Computed values

Formula; Space group; Case; Functional; Volume [Å³ per atom]; observed
InB3P4; P-4m2, tetragonal; -; DFT (PBEsol); 14.3; -
SnCdPb4Te6; P-3m1, trigonal; -; DFT (PBEsol); 31.9; -
PbTi5; Cmmm, orthorhombic; -; BEEF-vdW; 18.4; -
Zr2Lu3N4; P-3m1, trigonal; -; OFR2; 14.1; -
TiP-type ZrAs; P63/mmc; at 5 GPa; DFT-LDA; 18.9; ZrAs (P63/mmc) at ambient pressure: volume = 20.16 Å³/atom (diffraction)
Sn2PbMgTe4; P2/m, monoclinic; -; DFT (PBEsol); 30.5; -
InAlSn2; P4/mmm; -; DFT-LDA; 23.7; -
Al6Ir2CoNb2Ti; Cmmm, orthorhombic; -; HSE06 hybrid DFT; 14.5; -
V3Mo2; R-3m; at 6 GPa; PET-OMat-S (machine-learned potential); 13.9; -
Zn2NiRu; P4/mmm, tetragonal; -; r2SCAN meta-GGA; 12.5; -
Au2Sr2PSb; Amm2, orthorhombic; -; r2SCAN+D4; 25.5; -
Zn4SnSe5; I-4m2, tetragonal; -; r2SCAN meta-GGA; 25.2; -